{"formula": "K2SeO3", "sg": "P-3m1", "xc": "r2SCAN meta-GGA", "mean atomic volume [Å3/atom]": 19.1}
{"formula": "Cs1 Sb1 Sn1", "sg": "P3m1, No. 156", "xc": "r2SCAN meta-GGA", "mean atomic volume [Å3/atom]": 41.8}
{"formula": "Ti2 W7", "sg": "P-3m1, No. 164", "xc": "MACE-MPA-0 (machine-learned potential)", "mean atomic volume [Å3/atom]": 16.1}
{"formula": "Ge2 Sc1", "sg": "Cmcm, No. 63", "case": "+1.2% strain applied along the [001] axis", "xc": "DFT (PBEsol)", "mean atomic volume [Å3/atom]": 17.9}
{"formula": "Sb2Se3", "sg": "P-3m1", "observed": "Sb2Se3 (Pnma): volume = 26.92 Å³/atom (diffraction)", "xc": "rev-vdW-DF2", "mean atomic volume [Å3/atom]": 27.8}
{"formula": "O4 Si1 Zn2", "sg": "I-42d, No. 122", "case": "under 9 GPa", "observed": "O4 Si1 Zn2 (R-3) at ambient pressure: volume = 12.42 Å³/atom (diffraction)", "xc": "PET-OMAD-S (machine-learned potential)", "mean atomic volume [Å3/atom]": 10.7}
{"formula": "Al2 Mg1 O6 Sn1", "sg": "P-3m1, No. 164", "xc": "PET-OMat-S+D3(BJ) (machine-learned potential)", "mean atomic volume [Å3/atom]": 11.6}
{"formula": "B2 Lu1 Ru3", "sg": "P6/mmm, No. 191", "observed": "volume = 12.88 Å³/atom (diffraction)", "xc": "HSE06 hybrid DFT", "mean atomic volume [Å3/atom]": 12.7}
{"formula": "TiIrAl5", "sg": "P4/mmm", "xc": "mBEEF", "mean atomic volume [Å3/atom]": 15.9}
{"formula": "Ga2 In1 N3", "sg": "P3m1, No. 156", "case": "+1.2% equibiaxial strain in (0001)", "xc": "SevenNet-l3i5 (machine-learned potential)", "mean atomic volume [Å3/atom]": 13.4}
{"formula": "Cs3 Li2 P2 Rb1", "sg": "Pm, No. 6", "case": "+1.5% strain applied along the [100] axis", "xc": "rev-vdW-DF2", "mean atomic volume [Å3/atom]": 34.9}
{"formula": "F2 Hg1 Tl2", "sg": "I4/mmm, No. 139", "xc": "DFT (PBEsol)", "mean atomic volume [Å3/atom]": 23.8}
{"formula": "La1 Zn2", "sg": "P6/mmm, No. 191", "observed": "La1 Zn2 (Imma): volume = 23.00 Å³/atom (diffraction)", "xc": "HSE06 hybrid DFT", "mean atomic volume [Å3/atom]": 23.2}
{"formula": "Hf1 S2 Se2 Ti1", "sg": "P2/m, No. 10", "xc": "r²SCAN+D3(BJ)", "mean atomic volume [Å3/atom]": 22.2}
{"formula": "GaAl2BN4", "sg": "I-4", "case": "at 4 GPa", "xc": "r²SCAN+D3(BJ)", "mean atomic volume [Å3/atom]": 9.2}
{"formula": "Mo1 N1", "sg": "P6₃/mmc, No. 194", "case": "under 3 GPa", "observed": "Mo1 N1 (P63mc) at ambient pressure: volume = 10.01 Å³/atom (diffraction)", "xc": "r2SCAN meta-GGA", "mean atomic volume [Å3/atom]": 9.9}